DFT results

PET-MAD-S 1.6 (machine-learned potential) gives wurtzite InSb (P63mc) a volume of 35.0 Å³/atom. In experiments on InSb (F-43m), the volume is 33.85 Å³/atom (diffraction). r2SCAN+rVV10 predicts that Co3FeSe4S4 (C2/m) has a net magnetic moment of 0.16 μB/atom. MACE-MPA-0 (machine-learned potential) gives Ti5N4 (I4/m) an elastic constant C44 of 138.2 GPa, a Poisson's ratio (Hill average) of 0.223, a longitudinal speed of sound in a polycrystal of 8.980 km/s, a transverse speed of sound in a polycrystal of 5.360 km/s and an elastic Debye temperature of 800.5 K. DFT (r2SCAN) predicts that SrGaBO4 (Pnma) has a density of 4.725 g/cm³, a mean distance to the nearest neighbour of 1.670 Å, a lattice constant a of 6.150 Å, a lattice constant b of 5.923 Å, a lattice constant c of 8.961 Å and a mean distance from the Sr site to its 4 nearest neighbours of 2.507 Å. HLE17 predicts that SbAl4PAs4 (R3m) (remark: doubtful: so small a gap may close between the k-points) has a calculated band gap of 0.08 eV. LDA+U gives NbVBr6 (Fm-3m) a density of states within about 0.2 eV of the Fermi level of 0.479 states/eV per atom, a spin polarisation near the Fermi level of -99.25 % and a largest spin moment on one atom of 2.531 μB. r2SCAN+rVV10 gives Ru3Si (Fm-3m) a calculated band gap of 0.00 eV. MACE-MPA-0 (machine-learned potential) gives CaRuN3 (Cmcm) a formation energy of -0.23 eV/atom. evGW0@r2SCAN predicts that ordered GeSe0.25Te0.75 (Pm) (ε = +1.6% along [100], all other strain components zero) has a calculated smallest direct gap of 0.455 eV. MS-B86bl predicts that Zr3IrPdIn3 (P-6) has a density of states within about 0.2 eV of the Fermi level of 0.419 states/eV per atom. rev-vdW-DF2 gives Mg2ZnS2Te (P3m1) a density of states within about 0.2 eV of the Fermi level of 0.123 states/eV per atom. DFT-PBEsol gives FeCo8 (I4/mmm) (-1.6% [100] uniaxial strain) a net magnetic moment of 1.70 μB/atom. DFT (r2SCAN) predicts that Sr2CaIrS6 (P21/c) has a formation energy of -1.43 eV/atom. GFN1-xTB (tight binding) gives ordered Sn0.5Ge0.5 (P63/mmc) (remark: doubtful: it relaxed to a cell whose proportions differ from the given one's by over 8%) a volume of 21.4 Å³/atom. hybrid DFT (HSE06) gives Zr4Pt4SiGe3 (Pm) a calculated band gap of 0.00 eV. PBEsol+DMFT predicts that LaCoH6 (R-3m) has a largest lasting moment of a d shell in the paramagnet of 0.000 μB and a largest instantaneous moment of a d shell of 1.205 μB. PET-MAD-S 1.6 (machine-learned potential) gives Ag5Li3 (P4/mmm) a volume of 17.7 Å³/atom. DFT (r2SCAN) gives CaNi2GeSi (P4/nmm) an elastic constant C44 of 59.44 GPa, a Poisson's ratio (Hill average) of 0.316, a longitudinal speed of sound in a polycrystal of 5.678 km/s, a transverse speed of sound in a polycrystal of 2.945 km/s and an elastic Debye temperature of 393.3 K. DFT (LDA) predicts that SiO2 (I41/amd) has a volume of 8.4 Å³/atom. As measured, SiO2 (P3121) has a volume of 12.56 Å³/atom (diffraction). PET-OMat-S (machine-learned potential) gives YRu4Si6 (I-42m) a lowest optical phonon at the zone centre (negative if imaginary) of 39.64 cm⁻¹. DFT-PBEsol predicts that BaTl2Se2O8 (R-3m) (+1.8% shear strain between [0001] and [11-20]) (remark: doubtful) has a hole mass (harmonic mean over directions) of 2.255 m_e. DFT (r2SCAN) predicts that Sr2Ta2O7 (C2/m) has an elastic Debye temperature of 274.7 K. DFT (r2SCAN) gives SrPtGe (P213) a reflectance at 589 nm of 48.77 %, a refractive index at 589 nm of 2.821, an extinction coefficient at 589 nm of 2.725, a refractive index at 193 nm of 1.464 and an extinction coefficient at 193 nm of 1.477. DFT (r2SCAN) predicts that VHf2Se6 (P-31m) has a net magnetic moment of 0.13 μB/atom. DFT (r2SCAN) gives Mo2S3 (P21/m) (+1% uniaxial strain along [010]) a lattice constant a of 6.131 Å, a lattice constant b of 3.238 Å, a lattice constant c of 8.671 Å, a density of 5.700 g/cm³, a mean distance to the nearest neighbour of 2.383 Å and a shortest distance from S to its first shell of neighbours of 2.321 Å. Measurements on unstrained Mo2S3 (monoclinic, P21/m) find a density of 5.91 g/cm³. DFT-PBEsol predicts that BeNa2GeO4 (I-4) has a shear modulus (Hill average) of 43.73 GPa, a Young's modulus (Hill average) of 112.1 GPa, an elastic constant C11 of 181.6 GPa, an elastic constant C12 of 47.47 GPa and an elastic constant C13 of 69.04 GPa. hybrid DFT (HSE06) predicts that Ga5ScN6 (Pmm2) (same cell size and shape as Ga5AlN6) has a calculated smallest direct gap of 3.594 eV. DFT (r2SCAN) predicts that Ta2VWN4 (P3m1) (-3.6% (0001) biaxial strain) has a density of states within about 0.2 eV of the Fermi level of 0.221 states/eV per atom, an energy relative to the unstrained cell of 69.23 meV/atom and a mean in-plane stress, positive in tension of -32.36 GPa. PET-OMat-S (machine-learned potential) predicts that MgZn3Se2Te2 (P3m1) has a shear modulus (Hill average) of 15.88 GPa, a Young's modulus (Hill average) of 42.49 GPa, an elastic constant C11 of 67.55 GPa, an elastic constant C12 of 32.65 GPa, an elastic constant C13 of 26.94 GPa and an elastic constant C33 of 86.48 GPa. DFT (r2SCAN) gives PdIn2F5 (P4/mmm) (ε_biax = +2% in the (001) plane, all other strains zero) a refractive index at 193 nm of 1.118 and an extinction coefficient at 193 nm of 1.274. PBEsol+DMFT gives Fe3In4 (C2/m) a largest lasting moment of a d shell in the paramagnet of 1.777 μB and a largest instantaneous moment of a d shell of 2.271 μB. rev-vdW-DF2 predicts that TaSn2PtS8 (P2/m) (+1% (001) biaxial strain) has an energy relative to the unstrained cell of 1.936 meV/atom and a mean in-plane stress, positive in tension of 1.449 GPa.